At the PBEsol level, Ca2NiC2 (space group P-3m1) shows a compression modulus of 80 GPa.

According to HSE06, a neutral carbon vacancy in Nb₂CuC MAX phase (calculated in a cell of 32 atoms) has a N(E) within ~0.4 eV of EF of 0.495 states/eV per atom.

At the LDA level, Sn substituting for Zn in LaAgZn2 (space group Fm-3m) (1 in 16) shows a N(E) within ~0.4 eV of EF of 0.420 states/eV per atom.

At the PET-MAD-S 1.6 (machine-learned potential) level, a selenium dopant on a carbon site (site 2 of 5) in Zr₂Ta₂MoC₅ (space group Imm2, #44) (1 out of 15) shows an energy of substitution of 0.76 eV.

According to r2SCAN, a cadmium dopant on an indium site (site 2 of 3) in Hf₆In₅Sb (space group Cmmm, #65) (1 out of 15) has an energy of substitution of 0.43 eV.

According to N12-SX, a bismuth dopant on an aluminum site in Al₆Ge₅ (space group R-3c, #167) (x_Bi = 2.78%) has a theoretical widest gap in the density of states around EF of 0.419 eV and a theoretical E_gap (HOMO-LUMO) of 0.419 eV.

At the vdW-DF3-opt2 level, the (10-10) Tl₂ZrF₆ surface (space group P-3m1, #164) (d_slab = 10.5 Å) shows an E_vac − E_VBM of 7.68 eV.

At the HSE06 level, SrIn2O4 (space group Fd-3m) shows a theoretical widest gap in the density of states around EF of 3.322 eV and a theoretical E_gap (HOMO-LUMO) of 3.322 eV. Experiment gives SrIn2O4 (Pnma) an optical gap of 3.8 eV (from a Tauc plot, at an unstated temperature, by diffuse reflectance, on a powder).

At the optB88-vdW level, Zn substituting for Ge in BaMgAgGe2 (space group I-4m2) (1 in 18) shows a N(E) within ~0.4 eV of EF of 0.287 states/eV per atom.

According to HSE06, the (0 1 0) FrHPo surface (space group Amm2, #38) (d_slab = 6.2 Å) has a theoretical Eg of 0.36 eV.

At the HSEsol+SOC level, the (1 0 0) CsTiSeS₂ surface (space group P-1, #2) (d_slab = 5.4 Å) shows a theoretical Eg of 2.17 eV.

According to PBEsol, the (1 1 0) WPd₈ surface (space group I4/mmm, #139) (d_slab = 5.8 Å) has a surface energy σ of 1.77 J/m².